Simulation summary

DFT (PBE) gives BiInGa2O6 (space group R-3) (R-3 order with 100% unlike pairs) a mass density of 7.467 g/cm^3, a ⟨dNN⟩ of 2.046 Å, a length of lattice vector a of 5.413 Å and a unit cell dimension c of 29.41 Å.
DFT (PBEsol) gives HfSi3O8 (space group Fmm2) a mass density of 2.646 g/cm^3, a ⟨dNN⟩ of 1.642 Å, a length of lattice vector a of 5.462 Å and a b-axis lattice constant of 12.96 Å.
DFT (PBE) predicts that orthorhombic Cs4ClBr3 (space group No. 65) has a mass density of 4.076 g/cm^3, a ⟨dNN⟩ of 3.737 Å, a length of lattice vector a of 8.698 Å, a b-axis lattice constant of 17.39 Å, a unit cell dimension c of 4.346 Å and an average nearest-neighbor distance at the 14-coordinate Cs site of 4.015 Å.
DFT (PBE) gives tetragonal Zr2SnBaO6 (space group No. 123) a mass density of 5.966 g/cm^3, a ⟨dNN⟩ of 2.269 Å, a length of lattice vector a of 4.207 Å, a unit cell dimension c of 8.406 Å and an average nearest-neighbor distance at the 12-coordinate Sn site of 2.964 Å.
Experimentally, PdSi (Pnma) has a density of 7.69 g/cm³. DFT (PBE) gives PdSi (space group F-43m) a mass density of 5.503 g/cm^3, a ⟨dNN⟩ of 2.362 Å, a length of lattice vector a of 5.455 Å and a minimum pair distance r_min around Pd sites of 2.362 Å.
DFT (PBEsol) gives tetragonal BiPb2AsO6 (space group No. 123) a mass density of 9.258 g/cm^3, a ⟨dNN⟩ of 2.170 Å, a length of lattice vector a of 4.160 Å and a unit cell dimension c of 8.234 Å.
DFT (PBE) gives trigonal Al3P2Sb (space group No. 156) a mass density of 3.089 g/cm^3, a ⟨dNN⟩ of 2.430 Å, a length of lattice vector a of 4.056 Å, a unit cell dimension c of 9.989 Å and an average nearest-neighbor distance at the 4-coordinate Al site of 2.492 Å.
DFT (PBE) gives Hf4C3N (space group Pm-3m) (+2.4% biaxial strain in the (001) plane) a mass density of 12.39 g/cm^3, a ⟨dNN⟩ of 2.289 Å, a shortest Hf nearest-neighbour distance of 2.289 Å, a distance from hafnium to the furthest atom in its first coordination sphere of 2.365 Å and a lattice strain perpendicular to the (001) planes of -0.892 %.
DFT (PBEsol) predicts that Ga3As2Sb (space group P3m1) has a mass density of 5.402 g/cm^3, a ⟨dNN⟩ of 2.480 Å, a length of lattice vector a of 4.113 Å, a unit cell dimension c of 10.09 Å and an average nearest-neighbor distance at the 4-coordinate Ga site of 2.521 Å.
DFT (PBEsol) gives cubic PtNa2H6 (space group No. 225) (+2% biaxial strain in the (001) plane) a mass density of 4.220 g/cm^3, a ⟨dNN⟩ of 1.851 Å, a shortest H nearest-neighbour distance of 1.644 Å, a distance from hydrogen to the furthest atom in its first coordination sphere of 1.645 Å and a lattice strain perpendicular to the (001) planes of -1.341 %.
DFT (PBEsol) gives CuPt-ordered InGaAs2 a mass density of 5.452 g/cm^3, a ⟨dNN⟩ of 2.500 Å, a length of lattice vector a of 4.155 Å, a unit cell dimension c of 20.43 Å and an average nearest-neighbor distance at the 4-coordinate In site of 2.600 Å.
In the lab, NaGaO2 (Pna21) shows a density of 3.91 g/cm³ (β-NaFeO2 type) and a = 5.498, b = 7.206, c = 5.298 Å (diffraction, on the paper's own axes). DFT (PBE) gives beta-sodium metagallate a mass density of 3.767 g/cm^3, a ⟨dNN⟩ of 1.981 Å, a length of lattice vector a of 5.623 Å, a b-axis lattice constant of 7.245 Å, a unit cell dimension c of 5.397 Å and an average nearest-neighbor distance at the 4-coordinate Na site of 2.339 Å.